Simulation summary

MnCoPd3Ni3 [P-4m2] was studied in DFT (PBE), where its magnetic moment equals 1.1 μB/atom.
Within DFT-LDA, yttrium iron boride (YFe2B2) [I4/mmm] (-4.5% (100) biaxial strain, out-of-plane dimension fixed) is found to have a magnetic moment of 0.3 μB/atom.
cobalt nickel oxide (CoNi5O6) [P-3m1] (biaxially strained by +2.4% in the (0001) plane) was studied in DFT (PBEsol), where its magnetic moment equals 0.1 μB/atom.
Within r²SCAN+rVV10, a sheet of VWSe4 is found to have a magnetic moment of 0.2 μB/atom.
the Co-Ni-Sn compound CoNiSn2 [P4/mmm] was studied in DFT (PBE), where its magnetic moment equals 0.1 μB/atom.
Within optB86b-vdW, cubic barium ruthenate (at a pressure of 2 GPa) (remark: doubtful) is found to have a magnetic moment of 0.2 μB/atom. When BaRuO3 (3C cubic perovskite, Pm-3m) at ambient pressure is measured, the saturation moment per atom is 0.16 μB.
the Mn-Fe-Co compound MnFeCo2 [I-4m2] was studied in DFT (PBE) (remark: not the ground state), where its magnetic moment equals 1.0 μB/atom.
the Co-Ni-Cu compound CoNi6Cu [P4/mmm] (under uniaxial strain of -0.8% in the [001] direction) was studied in DFT (PBEsol), where its magnetic moment equals 0.7 μB/atom.
Within DFT (PBEsol), rhombohedral vanadium sesquioxide (shear strain of +4.5% between the [0001] and [1-100] directions) is found to have a magnetic moment of 0.4 μB/atom.
BiFeSrBaO6 [F-43m] (biaxially strained by +3.6% in the (001) plane) was studied in DFT-LDA (remark: not the ground state), where its magnetic moment equals 0.3 μB/atom.
Within rev-vdW-DF2, chromium diselenide (CrSe2) [P-3m1] (+1.5% (0001) biaxial strain, out-of-plane dimension fixed) is found to have a magnetic moment of 0.7 μB/atom.
strontium titanium ruthenium oxide (Sr2TiRuO6) [P4/mmm] (+2.4% (100) biaxial strain, out-of-plane dimension fixed) was studied in DFT (PBEsol), where its magnetic moment equals 0.1 μB/atom.
Within DFT-LDA, Cu2Ga2HfSnO8 [Imm2] (on the lattice of Cu2In2HfSnO8) is found to have a magnetic moment of 0.0 μB/atom.
Fe5B2P [I4/mcm] (biaxially strained by +1.5% in the (001) plane) was studied in rev-vdW-DF2, where its magnetic moment equals 1.0 μB/atom. Experiment gives unstrained Fe5B2P (tetragonal Cr5B3-type, I4/mcm) a saturation moment per atom of 1.075 μB (single crystal, magnetisation).
chromium iron fluoride (Cr2FeF9) [Cmcm] was studied in PBE+U, where its magnetic moment equals 0.0 μB/atom.
Within DFT (PBEsol), rhombohedral BiFeO3 [R3c] (+2% uniaxial strain along [0001]) (remark: not the ground state) is found to have a magnetic moment of 0.7 μB/atom. When BiFeO3 (perovskite) is measured, the saturation moment per atom is 0.01 μB (in a saturating field, 5 K, weak ferromagnetism of canted antiferromagnet, epitaxial film, SQUID magnetometry).
the Fe-Co-Pt compound Fe5Co4Pt [P4/mmm] was studied in DFT (PBEsol), where its magnetic moment equals 2.1 μB/atom.
Within DFT (PBEsol), the Co-Pt compound Co3Pt2 [C2/m] (lattice parameters set to Co3Ni2 values) is found to have a magnetic moment of 0.9 μB/atom.
the Mo-Fe-Al compound MoFe2Al [Fm-3m] was studied in r2SCAN meta-GGA (remark: doubtful: the cell isn't fully relaxed), where its magnetic moment equals 0.7 μB/atom.
the Mn-Fe-Ni compound MnFe2Ni9 [Cmmm] was studied in revTPSS, where its magnetic moment equals 1.2 μB/atom.
Within DFT (PBEsol), Ti2Cr2AgCuS8 [Imm2] (under uniaxial strain of +3% in the [100] direction) is found to have a magnetic moment of 0.4 μB/atom.
Within DFT (PBE), MgCu2-type Fe2Y (biaxially strained by -1.5% in the (111) plane) is found to have a magnetic moment of 1.0 μB/atom. As measured, unstrained Fe2Y (Fd-3m) has a saturation moment per atom of 0.9333 μB.
Sr2CrReO6 [Fm-3m] (+3% biaxial strain in the (111) plane) was studied in PW91 (remark: doubtful), where its magnetic moment equals 0.1 μB/atom. When Sr2CrReO6 (Fm-3m) is measured, the saturation moment per atom is 0.129 μB (film, magnetometry).
Within DFT (PBE), the Cu-Ni-Al compound Cu2NiAl [F-43m] (lattice parameters set to Cu2NiSn values) is found to have a magnetic moment of 0.0 μB/atom.
NaCl-type thulium nitride was studied in DFT-LDA (remark: not the ground state), where its magnetic moment equals 1.0 μB/atom.
Within optB88-vdW, CrAgSeTe [R3m] (biaxially strained by -1.5% in the (0001) plane) is found to have a magnetic moment of 0.7 μB/atom.
Within DFT-LDA, Re4S5SeTe2 [P3m1] (at 2 GPa) is found to have a magnetic moment of 0.0 μB/atom.
rubidium potassium manganese fluoride (RbKMn2F8) [C2/m] was studied in PBE+U, where its magnetic moment equals 0.3 μB/atom.
alpha′-CoFe was studied in BLYP, where its magnetic moment equals 2.2 μB/atom. As measured, CoFe (Pm-3m) has a saturation moment per atom of 2.35 μB (CuZn type, 0 K, ordered state).
Within WC, cobalt arsenide (CoAs) [P6_3mc] is found to have a magnetic moment of 0.2 μB/atom.
Within DFT (PBEsol), manganese (Mn) [Fmmm] (at a pressure of 20 GPa) is found to have a magnetic moment of 0.0 μB/atom.
osmium nickel silicide (OsNi2Si) [Fm-3m] (lattice parameters set to MnNi2Si values) was studied in r2SCAN meta-GGA, where its magnetic moment equals 0.0 μB/atom.